Calculated properties

| crystal | space group | system | theory | calculated minimum direct band gap [eV] | experiment |
|---|---|---|---|---|---|
| ZrTiO4 | Cm | +2.4% biaxial strain in the (010) plane | PW91 | 2.996 | unstrained ZrTiO4 (alloy, Pbcn): band gap 3.65 eV (diffuse reflectance at room temperature) |
| Ge2Y2Te5 | P-3m1, No. 164 | - | HSE | 1.260 | - |
| Sn5Ge7 | C2 | - | HSE | 0.594 | - |
| ZrGeSi2O8 | Imm2, No. 44 | - | WC | 2.676 | - |